Within LDA, Au5InAl4 in #123 is found to have a density of states within about 0.2 eV of the Fermi energy of 0.329 states/eV per atom.
Within PBEsol, K3LaBr6 in #12 is found to have a formation energy from the elements of -1.96 eV/atom.
Ca4H5F3 in P-43m was studied in MS2 (remark: doubtful), where its hole effective mass (harmonic mean over directions) equals 1.641 m0.
Within PBEsol, Zn5S3Te2 in #5 is found to have a computed E_g^dir of 1.477 eV.
Within PBEsol+DMFT, MgCu2VTe4 in #121 is found to have a computed bandgap energy of 0.00 eV.
Within PBEsol, Ti2MoPd in #225 is found to have a bulk modulus K of 189 GPa.
Within r2SCAN, ScAgAl in Amm2 is found to have a density of 5.292 g/cc, a nearest-neighbor distance averaged over all atoms of 2.752 Å and an average bond length from Al to its 3 closest atoms of 2.602 Å.
Within PBE0, Ba2LaRuO6 in #148 (remark: not the ground state) is found to have a maximum local spin moment of 1.892 μ_B. In the lab, Ba2LaRuO6 (P-1) shows an ordered moment of 1.96 μB (powder, for Ru, neutron diffraction).
Within SOGGA, LaScO3 in P-6m2 is found to have a formation energy from the elements of -3.22 eV/atom.
In4PSb3 in #160 (-1.5% biaxial strain in the (0001) plane) was studied in PBEsol, where its lowest optical phonon frequency at Γ (imaginary shown as negative) equals 27.41 cm^-1.
Within PBEsol, PtSiS in #29 is found to have an atomic volume of 16.0 Å³/atom.
GaAsS3Se in P1 was studied in HSE06, where its computed bandgap energy equals 2.46 eV.
Within r2SCAN, SnSi4 in #12 is found to have a lowest optical phonon frequency at Γ (imaginary shown as negative) of 69.33 cm^-1, a direction-averaged lattice contribution to the thermal conductivity at 300 K of 39.06 W m⁻¹ K⁻¹ and a Tr(κ_L)/3 at 300 K with zero isotopic mass variance of 42.37 W m⁻¹ K⁻¹.
Within PBEsol, tetragonal CaWO4 is found to have a lowest optical phonon frequency at Γ (imaginary shown as negative) of 76.62 cm^-1, a mean high-frequency relative permittivity of 3.929, a static refractive index n(0) averaged over directions of 1.982 and a signed birefringence (n_ε − n_ω) of 0.021. Measurements on it find an electronic permittivity of 3.75 (scheelite, along c), a refractive index of 1.92 (at 430 nm) and a size of the birefringence of 0.016 (scheelite, single crystal, at 589 nm).
Within vdW-DF-C09, Hf5S3Se5Te2 in #156 (+4.5% biaxial strain in the (0001) plane) (remark: doubtful: the gap is so narrow that the bands may be crossed or inverted) is found to have a computed E_g^dir of 0.402 eV.
Within SevenNet-0 (machine-learned potential), CsSc2F7 in Cmmm is found to have a G_VRH of 38.30 GPa, an aggregate Young's modulus Y (VRH) of 97.84 GPa, a Voigt-Reuss-Hill Poisson ratio ν_VRH of 0.277, a polycrystalline P-wave velocity of 5.708 km/s, a polycrystalline transverse sound velocity of 3.169 km/s and a Debye temperature Θ_D from the average sound velocity of 421.5 K.
Within r2SCAN, Pt2AgZn in #25 is found to have a density of states within about 0.2 eV of the Fermi energy of 0.351 states/eV per atom, an average electron speed at the Fermi level of 7.296 10⁵ m/s, a polarization-averaged intraband plasma energy of 6.018 eV and a product of resistivity and electron mean free path, averaged over directions of 11.24 10⁻¹⁶ Ω m².
Within PBEsol+SOC, LuS2 in #12 is found to have a computed bandgap energy of 1.72 eV.
Hf3TeS2H3Br3 in #8 was studied in r2SCAN+D3(BJ), where its hole effective mass (harmonic mean over directions) equals 0.785 m0, its frequency of the highest optical mode at Γ in the computed cell equals 1269 cm^-1 and its ΔH_mix relative to HfSHBr (R3m) and HfTeHBr (R3m) equals 2.442 meV per atom.
Within RPA@r2SCAN, H8PNF2 in #216 is found to have a formation energy from the elements of -0.61 eV/atom.
InGaO3 in R3c (+0.75% biaxial strain in the (0001) plane) was studied in r2SCAN (remark: without LO-TO splitting), where its highest phonon wavenumber at q = 0 (without LO–TO splitting) equals 647 cm^-1.
Ca2Ga3Al in #8 was studied in HSE06, where its computed bandgap energy equals 0.00 eV.
Within HSE06, Cu2Al2SeS3 in #5 is found to have a frequency of the highest optical mode at Γ in the computed cell of 438.4 cm^-1 and a ΔH_mix relative to CuAlSe2 (I-42d) and CuAlS2 (I-42d) of 5.590 meV per atom.
CaSc2Rh3 in #123 (on the lattice of CaSc2Pt3) was studied in HSE12s, where its lowest optical phonon frequency at Γ (imaginary shown as negative) equals 69.18 cm^-1.